Calculated properties

compound  symmetry  system  method  V/N [Å³/atom]  measured
Hg₃SeTe₂  No. 9  -  PBEsol  33  -
Hf₄TiTa intermetallic  No. 38  -  r2SCAN  21  -
strontium platinum lead germanide (SrPt₂PbGe)  No. 129  -  PBEsol  22  -
zirconium hafnium silicide (Zr₃Hf₅Si₈)  No. 6  -  WC  17  -
TaMoCo6  I4mm  -  SevenNet-0 (machine-learned potential)  12  -
calcium vanadium oxide (Ca₂VO₄)  No. 55  in the ferromagnetic phase  PBEsol  12  -
CIF₃  No. 36  -1.5% biaxial strain parallel to (010)  r2SCAN+D3(BJ)  19  -
TiVAl  I4mm  -  PBEsol  15  -
rubidium niobium bromide (Rb₂NbBr₆)  No. 12  -  r2SCAN  33  -
Bi₂Ge₂O₇  No. 227  ε_[001] = -1.2%, uniaxial  PET-OMAD-S+D3(BJ) (machine-learned potential)  12  -
ScMn₂Ga₄ intermetallic  No. 139  -  MACE-MPA-0 (machine-learned potential)  15  -
SnPb2STe2  C2/m  -  PBEsol  30  -
LaAu₂Hg₂ intermetallic  No. 139  -  PBEsol  23  -
BaMoSe3  Pm-3m  -  HSE12  25  -
niobium tantalum germanide (NbTaGe)  No. 139  -  PET-OMat-S (machine-learned potential)  18  -
SrCaAg2AsP  P-3m1  +3% biaxial strain in the (0001) plane  N12  23  -
NbW₂Mo₄ intermetallic  No. 12  under 12 GPa pressure  SOGGA  15  -
Zr3TiCo4Ge4  Pm  +2.4% uniaxial strain along [100]  PBEsol  15  -
Hf₃Co₆B₃Si₂Ge  No. 42  -  HSE06  12  -
CsHgN3O6  R3  -  MACE-MPA-0 (machine-learned potential)  17  -
BaSrGeAs2  P21  +0.75% biaxial strain in the (001) plane  PBEsol  29  -
RbVP₂O₈  No. 12  -  HSE06  15  RbVP2O8 (P21/c): volume = 14.31 Å³/atom (diffraction)
ilmenite ZnSnO₃  -  ε_[0001] = -0.5%, uniaxial  PET-OMat-S+D3(BJ) (machine-learned potential)  12  -
C₁₂F₈N₄O₂  No. 12  -  rVV10  12  -
Co₈Pt₃ intermetallic  No. 12  -  EAM (force field)  12  -
NiAl₄ intermetallic  No. 87  -1.2% biaxial strain parallel to (001)  r2SCAN  14  -
yttrium chromium silicide (YCr₂Si₂)  No. 139  -2% biaxial strain parallel to (001)  TM  16  -
In₂SnGeGa₂Te₆  No. 38  -  HSE06  29  -
Cd2Be6S5Te3  P3m1  -  PET-MAD-S 1.6 (machine-learned potential)  20  -
TiNb₂ intermetallic  No. 63  +2% biaxial strain parallel to (100)  SevenNet-l3i5 (machine-learned potential)  18  -
TiNb3W3Al  R3  -  PBEsol  16  -
zirconium cobalt germanide (ZrCo₆Ge₆)  No. 191  -  PBEsol  13  volume = 13.32 Å³/atom (diffraction)